Calculated properties

We ran PBE on a substitutional Sc impurity at the W site (ScW) in a sheet of WTe$_2$ (1 in every 12 substituted) and found that its work function is 4.65 eV.
When a (111)-oriented film of AuBi$_2$ (about 8 Å thick, with silver in place of the outermost bismuth) is calculated with RPBE, the work function is 4.34 eV.
When a (101)-oriented film of PdZn (about 9 Å thick, with mercury in place of the outermost zinc) is calculated with PBE, the work function is 4.58 eV.
We ran RPBE on a (10$\bar{1}$0)-oriented film of Sr (about 7 Å thick, with barium in place of the outermost strontium) and found that its work function is 2.29 eV.
We ran r²SCAN+SOC on an atomically thin sheet of TaWS$_4$ (#51) (number of layers: 4) and found that its work function is 6.00 eV.
We ran PBE on the (100) surface of Ti2SiSn (Pmn21) (7.6 Å film) and found that its work function is 4.03 eV.
We ran r2SCAN on the (100) orthorhombic V2RuCoGe2 surface (Pmn2_1) (film thickness 9.4 Å) and found that its work function is 4.70 eV.
We ran PBEsol on Cl substituting for S in a sheet of TaS2 (1 in 24) and found that its work function is 5.25 eV.
When the (001) surface of TeSe (P4/mmm) (9.4 Å film) is calculated with PBEsol, the work function is 4.39 eV.
When the (100) surface plane of PtCuAl$_2$ (#4) (t$_{film}$ = 4.7 Å) is calculated with PBEsol, the work function is 4.58 eV.
We ran r²SCAN+rVV10 on a (0001)-oriented film of Ag (about 7 Å thick, with gold in place of the outermost silver) (remark: doubtful) and found that its work function is 5.13 eV.
When the (001) surface plane of MnRuP$_2$ (#11) (t$_{film}$ = 6.0 Å) is calculated with PBE (remark: doubtful), the work function is 5.10 eV.
We ran r2SCAN on an atomically thin sheet of NbWS$_2$Se$_2$ (remark: doubtful) and found that its work function is 5.89 eV.
When the (110) surface plane of La$_2$Co$_3$ (#64) (t$_{film}$ = 6.4 Å) is calculated with r2SCAN (remark: doubtful), the work function is 3.01 eV.
We ran PBE on an atomically thin sheet of NbSe$_2$ and found that its work function is 4.92 eV.
When the (001) surface plane of rock-salt LaP (#225) (t$_{film}$ = 15.1 Å) is calculated with WC, the work function is 3.73 eV.
When the (100) surface of LiNiO2 (C2/m) (7.1 Å film) is calculated with LDA, the work function is 6.66 eV.
When an atomically thin sheet of HfZrSe$_3$Te (#11) (number of layers: 2) is calculated with PBE+D3(BJ), the work function is 5.04 eV.
We ran PBE on a (10$\bar{1}$0)-oriented film of VP (about 8 Å thick, with selenium in place of the outermost phosphorus) (remark: doubtful) and found that its work function is 4.12 eV.
We ran PBE+SOC on a (001)-oriented film of HfNi (thickness ≈ 10 Å) and found that its work function is 3.62 eV.
When the (101) surface of CsFe2As2 (I4/mmm) (10.8 Å film) is calculated with r2SCAN (remark: doubtful), the work function is 3.59 eV. Experiment gives CsFe2As2 (122-type iron arsenide, I4/mmm) a work function of 1.3 eV ((001) face, photoemission spectroscopy).
We ran PBEsol on the (010) surface plane of Ru$_2$PtNi (#8) (t$_{film}$ = 8.0 Å) and found that its work function is 4.81 eV.
When a sheet of PdTa2S3Te3 is calculated with PBE (remark: doubtful), the work function is 5.02 eV.
When the (100) surface plane of VMnSi$_4$ (#12) (t$_{film}$ = 15.1 Å) is calculated with PBEsol (remark: doubtful), the work function is 4.94 eV.
When the (111) surface plane of Cu3Au-type ScIr$_3$ (t$_{film}$ = 6.7 Å) is calculated with r2SCAN, the work function is 4.60 eV.
When the (010) surface of NbW2MoSi8 (Cmmm) (4.0 Å film) is calculated with PBE, the work function is 4.48 eV.
When the (10$\bar{1}$0) surface plane of RbFeMo$_2$O$_8$ (#164) (t$_{film}$ = 14.6 Å) is calculated with LDA, the work function is 5.17 eV.
We ran r2SCAN on a neutral S vacancy (VS) (next to 1 Mo and 2 Re) in a sheet of MoReS$_4$ (simulation box of 36 atoms) (remark: doubtful) and found that its work function is 4.42 eV.
When the (100) surface plane of La$_2$Sb (#139) (t$_{film}$ = 7.0 Å) is calculated with PBEsol, the work function is 2.16 eV.
When the (111) surface plane of fluorite-type CoSi$_2$ (t$_{film}$ = 12.3 Å) is calculated with LDA, the work function is 5.21 eV. Experiment gives CoSi2 (Fm-3m) a work function of 4.62 eV (polycrystal).
We ran PBEsol on the (111) surface of L12 ScAl3 (Pm-3m) (9.4 Å film) and found that its work function is 4.34 eV.
We ran PBEsol on the (010) surface plane of Co$_4$HfZrSi$_4$ (#12) (t$_{film}$ = 5.5 Å) and found that its work function is 4.60 eV.